Computed values

Calculations on the (001) surface of Br4 I2 K2 Te1 (#12) (film 12.9 angstroms in thickness) with DFT-HSE06 yield an electron affinity of 3.69 eV. Calculations on the (001) surface of LaCrS3 (Pnma) (6.5 Å film) with GAM yield an electron affinity of 4.14 eV. With DFT-r2SCAN, we obtain for the (11-20) surface of Mg2 S3 Te2 Zn3 (#160) (film 8.2 angstroms in thickness) an electron affinity of 3.13 eV. Calculations on a (11-20) film of GdCuO2 (about 7 Å thick (on the ordered crystal's own axes), with Ga for the outermost Gd) with DFT-r2SCAN yield an electron affinity of 3.47 eV. With BEEF-vdW, we obtain for the (110) surface of Mg1 Te4 Y2 (#12) (film 12.2 angstroms in thickness) an electron affinity of 4.05 eV. With HISS+SOC, we obtain for the (100) surface of Bi1 Ca1 I1 O2 (#107) (film 4.0 angstroms in thickness) an electron affinity of 3.07 eV. Calculations on a neutral Mg vacancy in a sheet of I6 Mg2 Mn1 (periodic cell with 36 atoms) with HISS yield an electron affinity of 6.67 eV. Calculations on a (11-20)-oriented slab of C1 F2 Y2 (~7 Å thick, indexed on the ordered crystal's axes, outermost Y replaced by Bi) with optB88-vdW yield an electron affinity of 2.94 eV. With HSE06+D3, we obtain for a two-dimensional structure of Al2 Mg2 Se5 (#164) (thickness 1 layer) an electron affinity of 3.11 eV. Calculations on the (10-10) surface of Ga6P5As (P31m) (5.8 Å film) with SOGGA yield an electron affinity of 4.53 eV. Calculations on a two-dimensional structure of S1 Se7 Sn3 V1 (#6) (2 layers thick) with r²SCAN+D3(BJ) yield an electron affinity of 5.88 eV. Calculations on the (100) surface of Zn3SSeTe (Imm2) (4.0 Å film) with DFT-PBEsol yield an electron affinity of 3.30 eV. With HISS, we obtain for the (100) surface of Al1 Ga4 N3 P2 (#5) (film 7.7 angstroms in thickness) (remark: doubtful: the cells may differ in a second way, such as a distortion that only some of them made, so their differences needn't come from the stated change) an electron affinity of 4.45 eV. Calculations on the (11-20) surface of Al1 B1 N1 P1 (#156) (film 4.7 angstroms in thickness) with DFT-PBEsol yield an electron affinity of 4.05 eV. Calculations on a two-dimensional structure of Br2 Cd1 with r²SCAN+rVV10 yield an electron affinity of 3.60 eV. With DFT-r2SCAN, we obtain for the (100) surface of Ba1 Ca1 Si1 (#62) (film 12.7 angstroms in thickness) an electron affinity of 3.63 eV. With DFT-r2SCAN, we obtain for the (001) surface of Al1 Na1 Se2 (#12) (film 11.3 angstroms in thickness) an electron affinity of 3.30 eV. Calculations on the (100) surface of Cd3Zn2S2Te3 (Imm2) (8.6 Å film) with DFT-HSE06 yield an electron affinity of 3.65 eV. With r²SCAN+D3(BJ), we obtain for a two-dimensional structure of Ge1 Sb1 Se1 (#12) (thickness 1 layer) an electron affinity of 4.26 eV. With mBEEF, we obtain for the (001) surface of Si1 Sn1 (#58) (film thickness: 10.6 Å, termination: H) an electron affinity of 3.56 eV. With DFT-r2SCAN, we obtain for a sheet of MoTe2 (P63mc) (1 layer) an electron affinity of 3.88 eV. As measured, MoTe2 (P63/mmc) has an electron affinity of 4.14 eV (film, 5.6 nm, UPS valence edge combined with the Tauc gap). With DFT-PBEsol, we obtain for the (110) surface of Ba1 H4 Mg1 (#63) (film 7.9 angstroms in thickness) an electron affinity of 1.19 eV. Calculations on the (110) surface of Bi1 Ga2 P1 (#122) (film 8.3 angstroms in thickness) with DFT-r2SCAN yield an electron affinity of 3.77 eV. With HSEsol, we obtain for the (100) surface of Al1 N1 O1 Zn1 (#29) (film 13.7 angstroms in thickness) an electron affinity of 3.29 eV. Calculations on the (100) surface of Al1 As5 B1 Ga3 (#44) (film 7.7 angstroms in thickness) with DFT-PBEsol yield an electron affinity of 4.55 eV. With HISS, we obtain for the (100) surface of Cd1 Hg1 S2 (#115) (film 18.6 angstroms in thickness) an electron affinity of 4.72 eV. Calculations on the (11-20) surface of delafossite ScAgO2 (R-3m) (9.6 Å film) with DFT-HSE06 yield an electron affinity of 2.06 eV. Calculations on S substituting for F in a sheet of F2 O2 U1 (site fraction 1/14) with DFT-PBEsol (remark: doubtful: the result may have an error that comes from the set-up or the analysis) yield an electron affinity of 8.00 eV. Calculations on a two-dimensional structure of Ga4 S2 Se1 Te1 (#6) (3 layers thick) with HSE06+D3 (remark: doubtful) yield an electron affinity of 3.49 eV. Calculations on the (101) surface of NaAlH4 (I41/a) (4.5 Å film) with WC yield an electron affinity of 1.48 eV. Calculations on the (100) surface of Hg4 Se4 Te1 Zn1 (#44) (film 8.6 angstroms in thickness) with PBEsol+D3(BJ) yield an electron affinity of 4.51 eV. With BLYP, we obtain for the (010) surface of Cd1 Pb5 Se6 (#12) (film 19.1 angstroms in thickness) an electron affinity of 3.65 eV.